Simulation summary

Within PET-OMat-S (machine-learned potential), ordered Sn0.75Ge0.25O2 (space group I-42m, no. 121) is found to have a volume of 11.3 Å³ per atom.
SrHF (space group F-43m, no. 216) was studied in PBEsol, where its lattice constant a equals 5.772 Å, its density equals 3.718 g/cm³ and its mean distance to the nearest neighbour equals 2.499 Å.
An isolated sheet of CoCl2 was studied in MACE-MPA-0 (machine-learned potential), where its lowest optical phonon at the zone centre (negative if imaginary) equals 144.7 cm⁻¹.
CoRuMo4 (space group R-3m, no. 166) (under an applied pressure of 1.5 GPa) was studied in PBEsol, where its density of states within about 0.2 eV of the Fermi level equals 1.361 states/eV per atom.
AuMnSb (space group I-4m2) was studied in LDA (VWN), where its density of states within about 0.4 eV of the Fermi level equals 0.343 states/eV per atom and its largest spin moment on one atom equals 4.051 μB. As measured, AuMnSb (F-43m) has an ordered moment of 4.2 μB (for Mn).
Ga2NiO4 (space group R3m, no. 160) ([0001] axis strained uniaxially by +1.5%) was studied in PET-OMat-S (machine-learned potential), where its energy relative to the unstrained cell equals 1.706 meV/atom and its uniaxial stress, positive in tension equals 3.449 GPa.
Within PBEsol, 15R-SiC (biaxially strained by -1% in the (0001) plane) (remark: without LO-TO splitting) is found to have a highest zone-center phonon of 934 cm⁻¹. Experimentally, unstrained SiC (15R, R3m) has a highest zone-centre phonon of 965 cm⁻¹ (Raman).
Fe2SrP4O14 (space group P-1, no. 2) (biaxially strained by +3% in the (001) plane) was studied in MACE-MPA-0 (machine-learned potential) (remark: not the ground state), where its volume equals 13.3 Å³ per atom. As measured, unstrained Fe2SrP4O14 (P-1) has a volume of 12.15 Å³/atom (298 K, diffraction).